{"formula": "Ru4Sc3Ti", "sg": "Im-3m", "xc": "PET-OMAD-S (machine-learned potential)", "transverse wave speed cT in a polycrystalline solid [km s⁻¹]": 2.708, "Debye temperature from elastic constants [K]": 364.1}
{"formula": "ordered Cd0.5Zn0.5Se", "sg": "P-4m2", "xc": "LDA", "frequency of the lowest Γ-point optical mode (negative values denote imaginary frequencies) [1/cm]": 49.64}
{"formula": "Ca2MoWO8", "sg": "I-4", "xc": "PBEsol", "volumetric mass density [g/cm³]": 5.268, "mean NN distance [angstrom]": 1.896, "unit cell dimension a [angstrom]": 5.223, "c-axis lattice parameter [angstrom]": 11.28, "mean Mo–neighbor distance (4 nearest neighbors) [angstrom]": 1.781, "mean W–neighbor distance (4 nearest neighbors) [angstrom]": 1.801}
{"formula": "GeMoSi", "sg": "I4mm", "xc": "PBEsol", "formation enthalpy [eV per atom]": -0.40}
{"formula": "cubic zinc sulfide", "xc": "PBEsol", "average volume per atom [Å3/atom]": 19.3, "expt.": "volume 19.84 Å³/atom (diffraction)"}
{"formula": "cadmium selenide", "sg": "P63/mmc", "xc": "PBEsol", "DOS within ~0.2 eV of EF [states/eV per atom]": 0.028, "relative energy vs. the sphalerite-type polymorph [meV per atom]": 122.9}
{"formula": "hexagonal Li3P", "sg": "P63/mmc", "case": "+1% biaxial strain in the (11-20) plane", "xc": "GW (G0W0@PBE)", "theoretical smallest direct gap [eV]": 2.910}
{"formula": "rock-salt TaC", "sg": "Fm-3m", "case": "-0.8% biaxial strain in the (001) plane", "xc": "LDA", "in-plane ρλ product [10⁻¹⁶ Ω m²]": 6.755, "ρ × λ parallel to the c axis [10⁻¹⁶ Ω m²]": 6.876, "strain energy per atom [meV per atom]": 3.745, "average in-plane stress (σxx + σyy)/2 (tensile > 0) [GPa]": -7.087}
{"formula": "CaPd", "sg": "Pm-3m", "case": "on the lattice of CaCd", "xc": "PBE", "DOS within ~0.2 eV of EF [states/eV per atom]": 0.435, "Fermi-surface average of vF [10⁵ m/s]": 6.611, "modulus of rigidity (Hill average) [GPa]": 10.91, "E_VRH [GPa]": 26.41, "elastic tensor component C11 [GPa]": 36.20, "elastic tensor component C12 [GPa]": 4.68}
{"formula": "BeS2Zn", "sg": "P-4m2", "xc": "r2SCAN", "theoretical smallest direct gap [eV]": 3.612}
{"formula": "aluminum arsenide", "case": "+4.5% uniaxial strain along [001]", "xc": "GFN1-xTB (tight binding)", "remark": "without LO-TO splitting", "highest phonon wavenumber at q = 0 (without LO–TO splitting) [1/cm]": 331, "expt.": "unstrained AlAs (zinc blende, F-43m): highest zone-centre phonon 363 cm⁻¹ (Raman)"}
{"formula": "O2PtSn", "sg": "R-3m", "case": "on the lattice of PtCoO2", "xc": "TPSS", "DOS within ~0.2 eV of EF [states/eV per atom]": 0.347, "Fermi-surface average of vF [10⁵ m/s]": 4.889}
{"formula": "NaCl-type magnesium selenide", "xc": "WC", "effective mass of electrons [mₑ]": 0.29}
{"formula": "CuRhTi2", "sg": "P4/mmm", "xc": "LDA", "remark": "doubtful: it includes the strain energy of another functional's geometry", "formation enthalpy [eV per atom]": -0.41}
{"formula": "Heusler TaRu2Ga", "sg": "Fm-3m", "xc": "LDA", "formation enthalpy [eV per atom]": -0.56}
{"formula": "Al2InNP2", "sg": "P3m1", "xc": "revTPSS", "remark": "doubtful: it includes the strain energy of another functional's geometry", "formation enthalpy [eV per atom]": -0.40}
{"formula": "HfN2Nb", "sg": "P-6m2", "xc": "PET-OMAD-S (machine-learned potential)", "bulk elastic modulus [GPa]": 265}
{"formula": "magnesium germanium nitride", "sg": "P3m1", "case": "+1.5% biaxial strain in the (0001) plane, other dimensions held", "xc": "PBEsol", "strain energy per atom [meV per atom]": 5.515, "average in-plane stress (σxx + σyy)/2 (tensile > 0) [GPa]": 4.812}
{"formula": "silver subfluoride (Ag2F)", "case": "+2% uniaxial strain along [1-100], other dimensions held", "xc": "r2SCAN", "theoretical VBM–CBM gap [eV]": 0.00, "expt.": "unstrained Ag2F (hexagonal, P-3m1): band gap 0 eV (a metal, no gap)"}
{"formula": "AlB2-type VB2", "sg": "P6/mmm", "case": "+1.5% uniaxial strain along [11-20], other dimensions held", "xc": "PET-OMAD-S (machine-learned potential)", "strain energy per atom [meV per atom]": 3.559, "uniaxial normal stress (compression negative) [GPa]": 9.605}
{"formula": "ordered Mg0.5Cd0.5S", "sg": "P-4m2", "case": "+3% biaxial strain in the (001) plane", "xc": "PBEsol+D3", "average volume per atom [Å3/atom]": 23.1}
{"formula": "AlAs3Ga2", "sg": "I-4m2", "case": "+0.75% uniaxial strain along [100]", "xc": "PBEsol", "remark": "without LO-TO splitting", "highest phonon wavenumber at q = 0 (without LO–TO splitting) [1/cm]": 370}
{"formula": "AuSnY", "sg": "P63mc", "xc": "LDA", "remark": "doubtful: it includes the strain energy of another functional's geometry", "formation enthalpy [eV per atom]": -0.91}
{"formula": "gallium antimonide", "case": "at 2 GPa", "xc": "PBEsol", "modulus of rigidity (Hill average) [GPa]": 32.55, "E_VRH [GPa]": 83.02, "elastic tensor component C11 [GPa]": 91.43, "elastic tensor component C12 [GPa]": 46.62, "elastic tensor component C44 [GPa]": 41.82, "expt.": "GaSb (F-43m) at ambient pressure: shear modulus 34.2 GPa (isotropic average of measured elastic constants), C12 41.2 GPa (302 K, ultrasonic pulse-echo); GaSb (cubic, F-43m) at ambient pressure: C11 88.34 GPa; GaSb (zincblende, F-43m) at ambient pressure: Young's modulus 88 GPa (isotropic polycrystal average), C44 43.3 GPa (single crystal)"}